vdW-DF-cx gives ordered W0.5Mo0.5O3 (P4/n, tetragonal) (-2.25% uniaxial deformation along [100]) a mean atomic volume of 13 Å³ per atom.
PW91 gives CCr2NW4 (P-3m1, trigonal) (remark: doubtful) an electronic density of states near the Fermi level (within about 0.2 eV) of 0.710 states/eV per atom.
PBEsol gives Ga3AlP3As (R3m) a mean atomic volume of 21 Å³ per atom.
PET-OMAD-S (machine-learned potential) predicts that 2H delafossite copper(I) gallium oxide (remark: without LO-TO splitting) has a highest phonon wavenumber at q = 0 (without LO–TO splitting) of 745 cm⁻¹. In the lab, CuGaO2 (rhombohedral delafossite, R-3m) shows a highest zone-centre phonon of 729 cm⁻¹ (Raman spectroscopy).
r2SCAN gives an isolated sheet of AsGaP2 (remark: doubtful) an E_vac − E_CBM of 5.3 eV.
PET-MAD-S 1.6 (machine-learned potential) gives InO6Pb2V (P4/mmm, tetragonal) (remark: without LO-TO splitting) a highest phonon wavenumber at q = 0 (without LO–TO splitting) of 777 cm⁻¹.
LDA gives ordered CdSe0.5Te0.5 (C2/m, monoclinic) an electronic density of states near the Fermi level (within about 0.2 eV) of 0.250 states/eV per atom.
SCAN gives bcc elemental antimony a mean atomic volume of 26 Å³ per atom. In the lab, Sb (R-3m) shows a volume of 30.20 Å³/atom (diffraction).
PBE predicts that BaIn9Ni2 (P6/mmm, hexagonal) has a lattice parameter a of 8.867 Å and a lattice constant c of 4.382 Å.
PBE predicts that InBSb2 (P3m1) (remark: without LO-TO splitting) has a highest phonon wavenumber at q = 0 (without LO–TO splitting) of 486 cm⁻¹.
PBEsol gives GaLu3O6 (R3, rhombohedral) (remark: doubtful) a mean Lu-site bond distance (CN = 6) of 2.206 Å.
PBE gives BCrCu2W3 (Fd-3m, cubic) a net magnetization of 0.1 μB per atom.
PET-OMat-S (machine-learned potential) gives Co3Ni2Si10 (R-3m, rhombohedral) a formation energy per atom of -0.4 eV per atom.
r2SCAN predicts that ordered InGa0.5Al0.5Se3 (R3, rhombohedral) has a theoretical direct band gap of 0.382 eV.
PBEsol0 gives rock-salt lead monoselenide a theoretical band gap of 1.0 eV. Experimentally, PbSe (Fm-3m) has a band gap of 0.27 eV (approximate).
CHGNet 0.3.0 (machine-learned potential) predicts that elemental manganese (Mn) (Im-3m, cubic) (remark: not the ground state) has a mean atomic volume of 11 Å³ per atom. When Mn (I-43m) is measured, the volume is 12.21 Å³/atom (298 K, diffraction).